Calculated properties

rMGGAC gives RbCuC2 (P42/mmc) a calculated minimum direct energy gap of 2.223 eV.

DSH gives hexagonal molybdenum ditelluride (MoTe$_{2}$) (P$\bar{6}$m2, hexagonal) (P = 2 GPa) a calculated minimum direct energy gap of 1.462 eV and a median of the energy distribution of optical transitions of 3.708 eV. When MoTe2 (P63/mmc) at ambient pressure is measured, the smallest direct gap is 1.03 eV (room-temperature photoluminescence).

GW (G0W0 from HSE06) predicts that orthorhombic carbon diselenide (CSe$_{2}$) (Pbcn, orthorhombic) has a calculated minimum direct energy gap of 4.828 eV.

rev-vdW-DF2 predicts that trigonal MgAl$_{2}$GeO$_{6}$ (P$\bar{3}$m1, trigonal) ((0001) plane strained biaxially by -0.8%) (remark: doubtful: the gap is so narrow that the bands may be crossed or inverted) has a calculated minimum direct energy gap of 0.018 eV.

HSE06 hybrid DFT predicts that HfO2 (Pca21) (+1.12% shear strain between [010] and [001]) has a calculated minimum direct energy gap of 6.352 eV, a ΔE vs. the undeformed cell of 0.417 meV per atom and a shear stress τ of 1.123 GPa. In the lab, unstrained HfO2 (phase not stated) shows a smallest direct gap of 5.9 eV.

HSE06 hybrid DFT gives monoclinic Mg$_{3}$Nb$_{2}$O$_{8}$ (magnesium niobium oxide) (C2/m, monoclinic) a calculated minimum direct energy gap of 6.066 eV and a median of the energy distribution of optical transitions of 9.982 eV.

evGW@r2SCAN gives delafossite AgScO$_{2}$ a calculated minimum direct energy gap of 4.842 eV.

DFT (PBEsol) gives monoclinic Zn$_{3}$CdHgSeTe$_{4}$ (Pm, monoclinic) (under uniaxial strain of +3% in the [010] direction) (remark: doubtful: the gap is so narrow that the bands may be crossed or inverted) a calculated minimum direct energy gap of 0.092 eV.